Experimentally, WO3 (P21/c) has a volume of 13.22 Å³/atom (diffraction). We ran DFT (PBEsol) on WO3 (space group Pbcm) and found that its volume is 13.9 A^3/atom. We ran DFT (PBEsol) on Cd2Mg5Te7 (space group R3m) and found that its volume is 33.6 A^3/atom. We ran CHGNet 0.3.0 (machine-learned potential) on SnIn2MgAs4 (space group I-42m) and found that its volume is 28.9 A^3/atom. When HfFe2Pd9 (space group P-3m1) is calculated with DFT (r2SCAN) (remark: not the ground state), the volume is 14.9 A^3/atom. We ran SevenNet-0 (machine-learned potential) on Al2CuNaO4 (space group R-3m) (2 + 2 superlattice) and found that its volume is 9.6 A^3/atom. We ran MS-PBEl on AlGaSrS4 (space group P4/nbm) and found that its volume is 24.6 A^3/atom. We ran MS2 on GaCuPdIr (space group F-43m) and found that its volume is 13.3 A^3/atom. When τ-manganese aluminum is calculated with BEEF-vdW, the volume is 13.2 A^3/atom.